First-principles data

[PBEsol] Y2C (yttrium carbide) (R-3m): volume per atom = 22 Å³/atom [observed: volume 22.71 Å³/atom (diffraction)]
[PBEsol] InP (indium phosphide), +2% strain along [111], no Poisson relaxation: lowest Γ-point phonon frequency excluding acoustic modes (imaginary reported as negative) = 285.4 cm^-1